{"compound": "titanium(IV) oxide(B)", "system": "under 2 GPa", "method": "Buckingham (force field)", "volume [Å³/atom]": 11.8, "experiment": "TiO2 (P42/mnm) at ambient pressure: volume 10.38 Å³/atom (diffraction)"}
{"compound": "CdHgSe2", "space_group": "P-4m2", "system": "-1% biaxial strain in the (001) plane", "method": "PET-OMAD-S (machine-learned potential)", "volume [Å³/atom]": 28.3}
{"compound": "InBAs2", "space_group": "P-4m2", "method": "DFT-PBEsol", "elastic Debye temperature [K]": 335.6}
{"compound": "ordered Zn2Ge0.5Si0.5O4", "space_group": "I-4", "method": "DFT-PBEsol", "remark": "doubtful", "hole mass (harmonic mean over directions) [m_e]": 3.056}
{"compound": "ZnCuCdTe3", "space_group": "Imm2", "system": "-0.5% strain applied along the [010] axis", "method": "PET-MAD-S 1.6 (machine-learned potential)", "volume [Å³/atom]": 29.3}
{"compound": "Cu3PdAs2", "space_group": "P-4m2", "method": "WC", "formation energy [eV/atom]": -0.02}
{"compound": "ordered Ga0.6In0.2Al0.2N", "space_group": "Cm", "method": "PET-OMAD-S+D3(BJ) (machine-learned potential)", "bulk modulus [GPa]": 186}
{"compound": "Cr2CN", "space_group": "P-6m2", "system": "-1.5% strain applied along the [0001] axis", "method": "DFT-PBE", "mean transverse strain [%]": 0.381}
{"compound": "NbVCN", "space_group": "P4/mmm", "system": "(001)-plane biaxial strain: +1.2%", "method": "DFT-PBEsol", "density of states within about 0.2 eV of the Fermi level [states/eV per atom]": 0.590, "mean Fermi velocity [10⁵ m/s]": 5.115, "energy relative to the unstrained cell [meV/atom]": 6.711, "mean in-plane stress, positive in tension [GPa]": 9.000}
{"compound": "Na6MnTe4", "space_group": "P63mc", "system": "spins alternating (0001) planes", "method": "SCAN", "largest spin moment on one atom [μB]": 4.188}
{"compound": "ordered Ge0.75Si0.25", "space_group": "Cm", "method": "rVV10", "theoretical smallest direct gap [eV]": 0.222}
{"compound": "PbSi11", "space_group": "Cm", "method": "DFT-PBEsol", "remark": "doubtful: it includes the strain energy of another functional's geometry", "formation energy [eV/atom]": 0.11}
{"compound": "SnCsI2Br perovskite", "space_group": "P4/mmm", "method": "DFT-PBEsol", "lowest optical phonon at the zone centre (negative if imaginary) [cm⁻¹]": -62.96}
{"compound": "SnPbPt10Si2", "space_group": "Pmmm", "method": "PET-OMAD-S (machine-learned potential)", "bulk modulus [GPa]": 203}
{"compound": "Ca2OsO4", "space_group": "Cmce", "method": "DFT-r2SCAN", "volume [Å³/atom]": 12.8}
{"compound": "NiFeW4B4", "space_group": "C2/m", "method": "DFT (LDA)", "density of states within about 0.2 eV of the Fermi level [states/eV per atom]": 0.386}
{"compound": "Mo7CrN8", "space_group": "P3m1", "method": "WC", "volume [Å³/atom]": 9.8}
{"compound": "Si", "space_group": "Ia-3", "method": "DFT (LDA)", "volume [Å³/atom]": 17.8, "experiment": "volume 18.26 Å³/atom (diffraction)"}
{"compound": "MoZrHf2N4", "space_group": "P3m1", "system": "(0001)-plane biaxial strain: -2%", "method": "DFT-PBEsol", "density of states within about 0.2 eV of the Fermi level [states/eV per atom]": 0.397, "energy relative to the unstrained cell [meV/atom]": 12.66, "mean in-plane stress, positive in tension [GPa]": -9.696}
{"compound": "SnSb2S2Te2", "system": "nanosheet, biaxial in-plane strain ε = +1%", "method": "PET-OMAD-S (machine-learned potential)", "energy relative to the unstrained cell [meV/atom]": 0.727, "mean in-plane stress, positive in tension [N/m]": 0.555}
{"compound": "WSiGe", "space_group": "P3212", "system": "-0.75% strain applied along the [0001] axis", "method": "DFT-r2SCAN", "remark": "without LO-TO splitting", "highest zone-center phonon frequency [cm-1]": 370}
{"compound": "Pt2In3Al", "space_group": "Cmmm", "system": "-4.5% biaxial strain in the (001) plane", "method": "DFT-PBEsol", "longest distance from Pt to its first shell of neighbours [Å]": 2.751, "strain normal to the (001) plane [%]": 4.636}
{"compound": "SnSiO4", "space_group": "P2", "method": "rigid-ion Morse (force field)", "volume [Å³/atom]": 16.0}
{"compound": "Zn2SnGeN4", "space_group": "Pc", "system": "-1% uniaxial strain along [100]", "method": "DFT-PBEsol", "longest distance from Ge to its first shell of neighbours [Å]": 1.900, "mean transverse strain [%]": 0.245}
{"compound": "FeNaK3Cl6", "space_group": "R-3m", "method": "PET-OMat-S (machine-learned potential)", "volume [Å³/atom]": 30.0, "experiment": "FeNaK3Cl6 (R-3c): volume 25.66 Å³/atom (84 K, diffraction)"}
{"compound": "RuAlLa", "space_group": "Imma", "system": "(001)-plane biaxial strain: +1.5%", "method": "PET-MAD-S 1.6 (machine-learned potential)", "energy relative to the unstrained cell [meV/atom]": 4.406, "mean in-plane stress, positive in tension [GPa]": 2.307}
{"compound": "wurtzite aluminium nitride", "system": "(10-10)-plane biaxial strain: -0.8%", "method": "DFT-PBE", "theoretical smallest direct gap [eV]": 4.068, "experiment": "unstrained AlN (P63mc): band gap 6.1 eV (direct)"}
{"compound": "anti-ThCr2Si2-type BiLa2O2", "method": "DFT (LDA)", "remark": "doubtful: it includes the strain energy of another functional's geometry", "formation energy [eV/atom]": -2.84}
{"compound": "ordered PbSe0.25Te0.75", "space_group": "R-3m", "system": "+3% strain applied along the [11-20] axis", "method": "rev-vdW-DF2", "volume [Å³/atom]": 34.6}
{"compound": "SnHfS4", "space_group": "P-4m2", "method": "DFT-r2SCAN", "remark": "doubtful: it includes the strain energy of another functional's geometry", "formation energy [eV/atom]": -0.89}
{"compound": "ordered K0.4Na0.6I", "space_group": "I4/mmm", "method": "PET-MAD-S 1.6 (machine-learned potential)", "remark": "without LO-TO splitting", "highest zone-center phonon frequency [cm-1]": 165}
{"compound": "tetragonal germanium(IV) oxide", "method": "DFT-PBE", "remark": "doubtful", "mean electronic relative permittivity": 4.560, "long-wavelength refractive index (mean over directions)": 2.135, "experiment": "electronic permittivity 4.1 (in the basal plane), refractive index 2.05 (tetragonal, rutile)"}